PBEsol predicts that alpha-KHF$_{2}$ has a lattice parameter along the a axis of 5.622 angstrom, a cell length c of 6.743 angstrom, a density ρ of 2.434 g/cm3, a ⟨d$_{NN}$⟩ of 1.545 angstrom and an average distance between K and its 8 nearest neighbours of 2.738 angstrom. In the lab, KHF2 (I4/mcm) shows a = 5.68, c = 6.82 Å (F5_2 type) and a density of 2.37 g/cm³ (α, relative density).
rev-vdW-DF2 predicts that rhombohedral Ge$_{2}$ScBiSb$_{2}$Te$_{8}$ [R3m, No. 160] has a volume of 31.3 Å³ per atom.
r2SCAN gives the $\mathrm{Pb_{Cu}}$ defect in orthorhombic MgCuP [Pnma, No. 62] (on 1 of 8 sublattice sites) an energy of substitution of 3.64 eV.
PET-OMat-S+D3(BJ) (machine-learned potential) gives the neutral $\mathrm{V_{Si}}$ defect (site 3 of 3) in monoclinic ordered Ge$_{1.5}$Si$_{1.5}$N$_{4}$ [Pm, No. 6] (28-atom simulation cell, with respect to the elemental phases) a defect formation enthalpy ΔH$_{f}$ of 11.41 eV.
PBE+D3 gives a neutral Bi-on-Te antisite (next to 2 Sb) in BiSb3Te6 [Cm] (30-atom cell, from the pure elements) (remark: doubtful: it includes the strain energy of another functional's geometry) a defect formation enthalpy ΔH$_{f}$ of 0.07 eV.
PBEsol gives the neutral $\mathrm{V_{Ta}}$ defect in monoclinic ScTaO$_{4}$ [Pc, No. 7] (24-atom simulation cell, with respect to the elemental phases) a defect formation enthalpy ΔH$_{f}$ of 14.11 eV.
PBE predicts that monoclinic Be$_{6}$Te$_{5}$Se [Cm, No. 8] has a theoretical E$_{gap}$ of 2.01 eV.
PBE gives the $\mathrm{C_{N}}$ defect in tetragonal TiN [I4/mmm, No. 139] (doped with 25% carbon and biaxially strained by -0.75% in the (001) plane) a N(E) within ~0.4 eV of E$_{F}$ of 0.334 states/eV per atom.
MACE-MPA-0 (machine-learned potential) gives the (010) surface of HfTiO4 [Pc] (9.9 Å film) a specific surface energy of 1.24 J m-2.
SevenNet-l3i5 (machine-learned potential) predicts that cubic ordered CdTe$_{0.75}$S$_{0.25}$ [P-43m, No. 215] has a volume of 33.7 Å³ per atom.
SCAN gives 1T-TiSe2 [P-3m1] a theoretical E$_{gap}$ of 0.00 eV. Measurements on it find a band gap of 0.08 eV (1T, normal state (1x1x1), 300 K, ARPES).
HSE06@PBE predicts that Ga substituting for In in In2O3 [Pbcn] (6.25% Ga) has a theoretical widest DOS gap near the Fermi level E$_{F}$ of 2.451 eV and a theoretical energy separation between the highest filled and lowest empty states of 2.451 eV. Measurements on undoped In2O3 (Ia-3) find a band gap of 2.7 eV (300 K, indirect).